Calculated properties

## Cu4AgCa2As3 (C222), Si_{As} center (4-fold site), 1 out of 9
optPBE-vdW results
density of states within about 0.4 eV of the Fermi energy: 0.311 states/eV per atom

## SnMg4S3Te2 (Cm)
HSE results
calculated bandgap: 1.14 eV

## Zn3Cd4Te7 (Imm2), Cu_{i}^{0} center, 28-atom host supercell
rMS-RPBEl results
remark: doubtful: the moment doesn't fit the electron count, so bands are partly filled on this k-mesh
cell spin magnetic moment: 0.776 μ_B
maximum spin magnetic moment on a single atom: 0.116 μ_B

## Ag3Co4Ir (P3m1), (11-20) surface plane, 4.0 Å thick film
r²SCAN results
net spin moment: 1.05 μB per atom

## CrMoSc2 (P4mm)
r2SCAN+rVV10 results
density of states within about 0.4 eV of the Fermi energy: 0.899 states/eV per atom

## Pt2TaS5Te (Cm)
r2SCAN+D3(BJ) results
density of states within about 0.4 eV of the Fermi energy: 0.241 states/eV per atom

## Co2Fe5 (R-3m), (10-11) surface plane, 10.1 Å thick film
vdW-DF2 results
work function φ: 4.61 eV

## HCuTlSO5 (P21/m)
r²SCAN results
a-axis length: 4.486 Å
b lattice parameter: 5.834 Å
c-axis lattice parameter: 8.870 Å

## AlAu6Y (C2/m), (0 1 0) surface plane, 8.6 Å thick film
GGA-PBEsol results
work function φ: 4.69 eV

## GaAl3PAs3 (P3m1), neutral As-on-Ga antisite, 32-atom cell, from the pure elements
LDA results
remark: doubtful: it includes the strain energy of another functional's geometry
ΔEf: 1.86 eV

## Co3NiSiGe (Pmn21)
MACE-MPA-0 (machine-learned potential) results
remark: without LO-TO splitting
top zone-centre optical mode: 354 cm^-1

## Zn2ZrSc (Fm-3m), (1 1 0) surface plane, 11.6 Å thick film
r2SCAN+SOC results
density of states within about 0.2 eV of the Fermi energy: 0.841 states/eV per atom

## FeRuZrSc (F-43m), (1 1 0) surface plane, 4.5 Å thick film
r²SCAN results
density of states within about 0.2 eV of the Fermi energy: 1.157 states/eV per atom
spin polarization P close to the Fermi level: -44.08 %
maximum spin magnetic moment on a single atom: 2.583 μ_B

## MoWGe2Si2 (Amm2), (0 1 0) surface plane, 6.9 Å thick film
PET-MAD-S 1.6 (machine-learned potential) results
γ_surf: 1.87 J/m^2

## Nb2TiK3O9 (P-3m1), Ti_{Nb}^{0} center, 30-atom host supercell
r²SCAN results
mean outward NN displacement Δr around the defect: -0.013 Å
largest atomic shift in the host crystal: 0.148 Å

## ScPtAl (Pnma)
r²SCAN results
calculated bandgap: 0.00 eV

## Pt2Ca5 (C2/c), (0 0 1) surface plane, 3.7 Å thick film
HSE results
density of states within about 0.2 eV of the Fermi energy: 0.353 states/eV per atom

## NiCo2W (P4/mmm), Fe_{Ni} center, 1 out of 8
HSE results
remark: doubtful: the average over energy may be far from the value at the Fermi level itself, and can even change the other way
density of states within about 0.4 eV of the Fermi energy: 0.408 states/eV per atom

## GaCd2AgSe4 (I-42m)
HSE results
a-axis length: 6.094 Å
c-axis lattice parameter: 11.65 Å
density: 5.511 g/cm^3
mean NN distance: 2.515 Å
min. internuclear distance: 2.424 Å
measured: GaCd2AgSe4 (orthorhombic wurtzite superstructure): density 5.763 g/cm³ (calculated from lattice parameters)

## BaSr4Zn (P4/mmm), (110) surface, 8.5 Å film
r²SCAN results
remark: doubtful
density of states within about 0.2 eV of the Fermi energy: 1.237 states/eV per atom

## Ga6P5Sb (P3m1), V_{Ga}^{0} center (site 5 of 6), 48-atom host supercell
r2SCAN+rVV10 results
remark: doubtful: the moment doesn't fit the electron count, so bands are partly filled on this k-mesh
cell spin magnetic moment: 0.556 μ_B
maximum spin magnetic moment on a single atom: 0.048 μ_B

## Ir4TiSc3 (P4/mmm), V_{Ti}^{0} center, 32-atom cell, μi = μi(pure element)
GGA-PBEsol results
ΔEf: 3.03 eV

## Y2Pd6B (Fm-3m), neutral B vacancy, 36-atom cell
GGA-PBEsol results
density of states within about 0.4 eV of the Fermi energy: 0.284 states/eV per atom

## InZnAg5 (P4/mmm), Mg_{In} center, 1 out of 4
r2SCAN+rVV10 results
density of states within about 0.4 eV of the Fermi energy: 0.301 states/eV per atom

## Pd7Cu4Ga (P-3m1), (10-10) surface, 11.0 Å film
HSE results
work function φ: 4.69 eV

## RuRh5Al6 (Immm), Sn substituting for Al (next to 6 Rh and 2 Ru), 1 in 12
r²SCAN results
remark: doubtful
substitutional energy: 2.24 eV

## Mn3Ta2Ge (P63/mmc)
r2SCAN+rVV10 results
density of states within about 0.4 eV of the Fermi energy: 0.755 states/eV per atom
spin polarization P close to the Fermi level: 20.56 %
maximum spin magnetic moment on a single atom: 1.761 μ_B

## WFeBa2O6 double perovskite (Fm-3m)
r2SCAN+rVV10 results
maximum spin magnetic moment on a single atom: 3.760 μ_B
measured: WFeBa2O6 (I4/m): ordered moment 3.49 μB (for Fe, 10 K, neutron powder diffraction)

## Pt3Ge (I4/mcm)
MS-B86bl results
calculated bandgap: 0.00 eV

## CdK2GeSe4 (I-42m), (1 0 0) surface plane, 7.9 Å thick film
HSE results
calculated bandgap: 3.22 eV

## Pd6Cu2B (Fm-3m), Li substituting for Pd, 1 in 24
GGA-PBEsol results
remark: doubtful
density of states within about 0.4 eV of the Fermi energy: 0.556 states/eV per atom

## V3C (Cmcm), Si_{C} center, 1 out of 6
r2SCAN+rVV10 results
substitutional energy: 1.32 eV